First-principles data

VNi₂Si₃ (No. 69) / PBEsol / volume: 13.2 Å³ per atom
LiGaSe₂ (No. 72) / rev-vdW-DF2 / computed band gap: 1.52 eV [experimental value: LiGaSe2 (Pna21): band gap 3.13 eV (295 K, optical transmittance)]